Ba2FeTaO6 (P4/mmm), spins alternating (001) planes; DFT-PBE; density of states within about 0.4 eV of the Fermi energy 0.185 states/eV per atom; maximum local spin moment 3.586 μB; energy relative to the ferromagnetically initialized state -10.15 meV per Fe atom
Ni3Pb2S2 (R-3m), -1% biaxial strain in the (0001) plane; B3LYP; calculated bandgap energy 0.0 eV
η-Hf3N2 (R-3m); DFT-r2SCAN; average volume per atom 14 Å³ per atom
ordered Cd₀.₅Zn₀.₅O (R-3m, No. 166); MACE-MPA-0 (machine-learned potential); relative energy E_rel (reference: Pmc21 structure) 89.02 meV atom⁻¹
InSc2BN4 (Cm), -0.75% biaxial strain in the (010) plane; DFT-PBEsol; lowest zone-center optical phonon frequency (negative if imaginary) -465.1 cm^-1
Pb6CdZnSe8 (P2/m); GLLB-SC; electron effective mass m* 0.17 mₑ
BaAl₂ (Fd-3m, No. 227), with the lattice vectors of CaAl₂; DFT-r2SCAN; bulk modulus B_0 90 GPa
PtPdSi₂ (Pmn2₁, No. 31), (010) plane strained biaxially by +2%; DFT-r2SCAN (remark: doubtful); total energy per atom referenced to zero strain 11.33 meV atom⁻¹
CsMgF3 (Pm-3m); DFT-r2SCAN; average volume per atom 15 Å³ per atom
Hg₃SSeTe (Imm2, No. 44); PET-OMat-S (machine-learned potential); average volume per atom 31 Å³ per atom
ScAlO₃ (Cm, No. 8); SevenNet-l3i5+D3(BJ) (machine-learned potential); formation energy per atom -3.2 eV atom⁻¹
La₇Ni₃ (P6₃mc, No. 186), [11-20], [0001] shear strain component = +1.5%; optB88-vdW; density of states within about 0.4 eV of the Fermi energy 1.086 states/eV per atom
GeBiSbS₄, sheet; DFT-PBEsol (remark: doubtful); ionization potential 6.0 eV
zinc-blende InSb; DFT (LDA); VRH shear modulus G 22.57 GPa; Young's modulus (Voigt–Reuss–Hill average) 58.28 GPa; c11 66.59 GPa; c12 36.45 GPa; c44 29.59 GPa; Poisson's ratio (Voigt–Reuss–Hill average) 0.291 [lab value: shear modulus = 22.1 GPa (isotropic average of measured elastic constants), Young's modulus = 61.9 GPa (zincblende, isotropic polycrystal average), C11 = 66.69 GPa (300 K, ultrasound), C12 = 36.5 GPa (300 K), C44 = 30.2 GPa (cubic ZnS structure), Poisson's ratio = 0.298 (isotropic average of measured elastic constants)]
Co₃Pd₃In₂Sn₂ (Pmm2, No. 25), with the lattice vectors of Co₃Pd₃In₂Bi₂; DFT-r2SCAN; density of states within about 0.2 eV of the Fermi energy 0.565 states/eV per atom; spin polarization P close to the Fermi level -28.75 %; maximum local spin moment 1.781 μB
Na₂Ta₂O₃S₃ (R3, No. 146); DFT-PBEsol; average volume per atom 16 Å³ per atom